Calculations on Al3InGa2P3As3 (space group No. 8) with PBEsol yield a formation energy of -0.39 eV per atom.
Calculations on a sheet of Mn2FeO6 (space group Cmce) (2 layers) with LDA (remark: not the ground state) yield a density of electronic states g(E) within roughly 0.2 eV on either side of the Fermi level of 0.683 states/eV per atom, a spin polarization near the Fermi level of -98.76 % and a maximum spin magnetic moment on a single atom of 2.720 μB.
Calculations on RbAlHf2S5O (space group No. 8) with PBE0@PBE yield a calculated largest spacing between adjacent energy levels near the Fermi level of 2.666 eV and a calculated E_LUMO − E_HOMO of 2.666 eV.
With PBE, we obtain for LaIrNiAs2 (space group P4/nmm) a formation energy of -0.83 eV per atom.
With PBE, we obtain for B2 NiAl (space group Pm-3m) a density of electronic states g(E) within roughly 0.4 eV on either side of the Fermi level of 0.416 states/eV per atom.
With r2SCAN, we obtain for a (010) slab of Nb2CN (space group No. 12) (t_film = 7.9 Å) a calculated energy gap of 0.00 eV.
Calculations on a (100) slab of LaCoSi (space group No. 129) (t_film = 8.0 Å) with MACE-MPA-0 (machine-learned potential) yield a surface formation energy of 1.10 J/m^2.
With MACE-MPA-0 (machine-learned potential), we obtain for a (100) slab of ordered NiGe0.5Si0.5 (space group No. 4) (t_film = 13.7 Å) a surface formation energy of 0.72 J/m^2.
With r2SCAN, we obtain for a (100) slab of TiNbO4 (space group No. 119) (t_film = 5.9 Å) a net spin moment of 0.06 μB per atom.
Calculations on Hf at the Zr position in BaSrZr2O6 (space group No. 121) (sublattice concentration 1/8) with r²SCAN+D3(BJ)-ATM yield a substitution energy E_sub of -0.28 eV.
Calculations on vanadium at the Mo position in a sheet of molybdenum diselenide (doped with 8.33% vanadium) with LDA yield a work function of 5.51 eV.
Calculations on a (11-20) slab of zinc(II) sulfide (space group No. 160) (t_film = 9.6 Å) with Stillinger-Weber (force field) yield a surface formation energy of 1.19 J/m^2.
Calculations on SrSi2 (space group R-3m) with PW91 yield a density of electronic states g(E) within roughly 0.2 eV on either side of the Fermi level of 0.209 states/eV per atom and a mean magnitude of the group velocity on the Fermi surface of 4.352 10⁵ m/s.
With LDA, we obtain for a sheet of BiSb3Te6 a VBM depth below vacuum of 5.20 eV.
Calculations on Sb at the S position in a sheet of TiSSe (sublattice concentration 1/12) with PBEsol yield a substitution energy E_sub of 2.52 eV.
Calculations on a (100) slab of ordered In0.4Ga0.6Sb (space group No. 44) (t_film = 6.7 Å) with r2SCAN yield a calculated Eg (direct) of 0.594 eV. When bulk In0.4Ga0.6Sb (alloy, F-43m) is measured, the band gap is 0.4 eV (polycrystal, 300 K, electrical and optical).
Calculations on InGa3Al2As6 (space group No. 6) with PBEsol yield a calculated energy gap of 0.53 eV.
With HSE06, we obtain for HfTiSnSiO8 (space group No. 119) a calculated energy gap of 4.23 eV.
With LDA, we obtain for TaMo (space group No. 65) a density of electronic states g(E) within roughly 0.2 eV on either side of the Fermi level of 0.710 states/eV per atom and a mean magnitude of the group velocity on the Fermi surface of 6.606 10⁵ m/s.
Calculations on a (001)-oriented film of PtAl (ca. 10 Å thick) with PBE yield a work function of 4.50 eV.
With HSE06, we obtain for Pb at the Bi position (5-fold site) in β-bismuth monoiodide (sublattice concentration 1/12) a calculated largest spacing between adjacent energy levels near the Fermi level of 0.502 eV, a calculated E_LUMO − E_HOMO of 0.086 eV, a net spin magnetisation per cell of 1 μB and a maximum spin magnetic moment on a single atom of 0.290 μB. Measurements on undoped BiI (C2/m) find a band gap of 0.09 eV (ARPES).
Calculations on a (100) slab of zirconium oxide (space group No. 12) (t_film = 6.3 Å) with revPBE (remark: doubtful: it includes the strain energy of another functional's geometry) yield a surface formation energy of 0.47 J/m^2. In the lab, ZrO2 (monoclinic, P21/c) shows a mean surface energy of 1.9 J/m² (surface enthalpy, derived from experimental data).
Calculations on β-GaSe (space group P63/mmc) with PET-OMAD-S+D3(BJ) (machine-learned potential) yield a formation energy of -0.52 eV per atom. Experiment gives GaSe (phase not stated) a formation enthalpy of -161.2 kJ/mol.
With PBEsol, we obtain for a neutral vacant Hf site (site 3 of 3) in ordered Hf0.75Zr0.25 (space group No. 25) (Hf-rich environment, 32 atoms per supercell) a defect formation energy of 2.24 eV.
Calculations on the (11-20) surface of TiNiSi4 (space group R-3m) (9.1 Å film) with LDA yield a surface formation energy of 1.77 J/m^2.
With PBE, we obtain for InAlO3 (space group No. 161) a me* of 0.27 m₀.
Calculations on Nb5SbO6 (space group I4/mmm) with r²SCAN+rVV10 yield a formation energy of -1.92 eV per atom.
Calculations on a (11-20) slab of w-boron nitride (space group No. 186) (t_film = 5.1 Å) with LDA yield a VBM depth below vacuum of 6.88 eV.
Calculations on a 2D slab of PbSn2O3 (space group No. 11) (1 layer thick) with HSE06@PBE yield an electron affinity of 2.02 eV.
With PBE+D3(BJ), we obtain for Ge at the Ga position (next to 1 Ga and 3 Se) in ordered GaSe0.5S0.5 (space group No. 187) (sublattice concentration 1/16) (remark: doubtful: the moment doesn't fit the electron count, so bands are partly filled on this k-mesh) a net spin magnetisation per cell of 0.556 μB and a maximum spin magnetic moment on a single atom of 0.067 μB.
Calculations on InW3 (space group No. 225) with PET-MAD-S 1.6 (machine-learned potential) (remark: doubtful: the cell and its end members may not have kept one structure) yield a mixing energy relative to W and In in the Im-3m structure of 588.8 meV per atom.
With HSE06, we obtain for a (11-20)-oriented film of magnesium silicon arsenide (thickness t ≈ 10 Å (ordered-cell indices), P substitution at the outermost As sites) a calculated energy gap of 1.05 eV.